HgZn3Te4 (Cm), (010) surface, 10.9 Å film by r2SCAN => IP 5.3 eV
Ga$_3$AlP$_3$As(100) slab (No. 25), slab thickness = 9.7 Å by HSE06 => IP 5.8 eV
Ba$_2$Sc$_2$O$_5$ (No. 55), Cs atom occupying a Ba lattice site (Cs$_{Ba}$), 1 of 8 replaced by r2SCANh => calculated largest energy gap near the Fermi level 3.258 eV, calculated energy separation between the highest filled and lowest empty states 0.255 eV, total spin magnetic moment of the cell 1 μB, largest local spin magnetic moment μ$_{spin}$ 0.356 μB
Fe$_{13}$Co$_3$ (No. 123), neutral Fe-on-Co antisite (Fe$_{Co}$) (site 3 of 3), calculated in a cell of 32 atoms by r2SCAN => DOS near E$_F$ (about ±0.4 eV) 0.609 states/eV per atom, spin polarisation near the Fermi level -52.28 %, total spin magnetic moment of the cell 80.14 μB, largest local spin magnetic moment μ$_{spin}$ 2.850 μB
Hf$_3$SnSe$_8$ (No. 10), neutral H at an interstitial site (H$_{i}$), calculated in a cell of 24 atoms by HSE06+D3(BJ) => calculated largest energy gap near the Fermi level 0.382 eV, calculated energy separation between the highest filled and lowest empty states 0.000 eV
CaAuBi (Cmc21), Mg substituting for Au, 1 in 8 by optPBE-vdW => DOS near E$_F$ (about ±0.4 eV) 0.295 states/eV per atom
NbRuRhPt (No. 47), neutral Ru vacancy (V$_{Ru}$), calculated in a cell of 32 atoms by LDA => DOS near E$_F$ (about ±0.4 eV) 0.643 states/eV per atom
Ti2AlC MAX phase (P63/mmc), O substituting for C, 1 in 8 by r2SCAN => substitution energy -3.5 eV
NiCu$_5$Al$_4$(010) slab (No. 8), slab thickness = 6.1 Å by WC (remark: doubtful: it includes the strain energy of another functional's geometry) => surface energy 1.8 J/m2
Sc$_2$PtPd (No. 123), neutral Pd-on-Pt antisite (Pd$_{Pt}$), calculated in a cell of 32 atoms by optB88-vdW => DOS near E$_F$ (about ±0.4 eV) 0.697 states/eV per atom
Bi3InTe6 (Cmc21) by PET-OMat-S (machine-learned potential) => formation energy from the elements -0.2 eV atom⁻¹
MgZrPd$_2$, film, in (110) orientation,, thickness t ≈ 9 Å by LDA (remark: doubtful) => DOS near E$_F$ (about ±0.2 eV) 0.686 states/eV per atom
Ga2Al3P4As (Imm2), (010) surface, 7.8 Å film by rSCAN => calculated lowest direct bandgap 2.048 eV
SrMgTiPt$_2$ (No. 119) by PBEsol => formation energy from the elements -0.7 eV atom⁻¹
D019 WCo$_3$ (No. 194), Zn atom occupying a Co lattice site (Zn$_{Co}$), 1 of 18 replaced by r2SCAN => DOS near E$_F$ (about ±0.4 eV) 0.643 states/eV per atom, spin polarisation near the Fermi level 2.70 %, total spin magnetic moment of the cell 7.053 μB, largest local spin magnetic moment μ$_{spin}$ 0.803 μB
LuAuSi (No. 187) by PET-MAD-S 1.6 (machine-learned potential) (remark: doubtful: it relaxed to a cell whose proportions differ from the given one's by over 8%) => volume 19 Å3/atom; vs experimental value: volume 18.79 Å³/atom (diffraction)
Cd$_6$S$_2$Se$_3$Te (No. 157) by Stillinger-Weber (force field) (remark: without LO-TO splitting) => highest-frequency Γ mode without LO–TO splitting 356 cm^-1
BaPb$_4$TeS$_4$ (No. 44) by r2SCAN => hole eff. mass (directional harmonic avg.) 0.160 m_0
RbO$_3$(001) slab (No. 14), slab thickness = 11.2 Å by PBEsol => mean NN distance 1.714 Å, film thickness t from the outermost nuclear positions 10.23 Å, minimum interatomic distance 1.315 Å
Cs$_4$Sn$_2$Br$_3$ClI$_4$ (No. 12) by PET-OMAD-S+D3(BJ) (machine-learned potential) => v$_t$ (polycrystal) 1.029 km s⁻¹, Debye temperature derived from elastic moduli 100.0 K
ScTaS$_4$ (No. 10), nanosheet, 2 layers thick by rev-vdW-DF2 => cleavage energy 0.4 J/m2
Be4SiC3N8 (C2) by r2SCAN => volume 7 Å3/atom
Ta3Mo5 (I4mm), (100) surface, 11.2 Å film by r2SCAN => calculated energy gap 0.0 eV
Ti$_4$Co$_7$Ge$_6$ (No. 229), Sn atom occupying a Co lattice site (Sn$_{Co}$) (6-fold site), 1 of 14 replaced by LDA => DOS near E$_F$ (about ±0.4 eV) 0.928 states/eV per atom, largest local spin magnetic moment μ$_{spin}$ 0.002 μB